Computed values

Li2HgSiO4 (I-42m) / HSE / magnetic moment 0.00 μB per atom
ordered Ga0.5Al0.5N (P3m1) / r2SCAN, of the electrons alone, at long wavelengths / linear birefringence 0.031 / refractive index n 2.182
(11-1) Mn3Pd7 surface (C2/m) / r2SCAN+rVV10 / surface energy 2.09 J/m2
Ti4CO5 (C2/m) / r2SCAN+rVV10 / shear modulus 87 GPa / modulus of elasticity 221 GPa
yttrium chromate(V) (YCrO4) (I4_1/amd), (100) facet / r²SCAN / vacuum work function 5.06 eV
Zr4In5 (I4/mmm) / isotropic Eliashberg theory in r2SCAN / superconducting transition temperature from isotropic Eliashberg theory 6.2 K
SrCuSbOSe2 (P21/m), (11-1) surface / r2SCAN+rVV10 / surface energy 0.56 J/m2
rhombohedral dibismuth tritelluride / r²SCAN / shear modulus 13 GPa / modulus of elasticity 32 GPa; vs experiment: shear modulus 18 GPa (polycrystal, 300 K, resonant ultrasound), Young's modulus 47 GPa (polycrystal, 300 K, resonant ultrasound)
Ti2NCl2 MXene / rev-vdW-DF2 / magnetic moment 0.00 μB per atom
(40-1) eta2-CuAl surface / r²SCAN / vacuum work function 4.43 eV
(01-15) ordered CdTe0.5Se0.5 surface (R3m) / r2SCAN+rVV10 (remark: may be polar) / surface energy 0.51 J/m2
(100) MgNiGe surface (Pnma), no spin / r²SCAN / vacuum work function 3.29 eV
Rb3Ag3P2 (R-3m) / PBEsol, with the gap widened to HSE06's / high-frequency dielectric constant with the band gap corrected to the HSE06 value 6.4 / static dielectric constant ε0 with a scissor correction to the HSE06 gap 11.8
(20-1) Cr5Se6S2 surface (C2/m) / r²SCAN / vacuum work function 5.10 eV
Ni2MnGa (I4/mmm) / r2SCAN+rVV10 / magnetic moment 1.18 μB per atom; vs experiment: Ni2MnGa (Fm-3m): saturation moment per atom 1.05 μB
Co3GaAl3 (R-3m) / r²SCAN / V/N 12.8 Å3/atom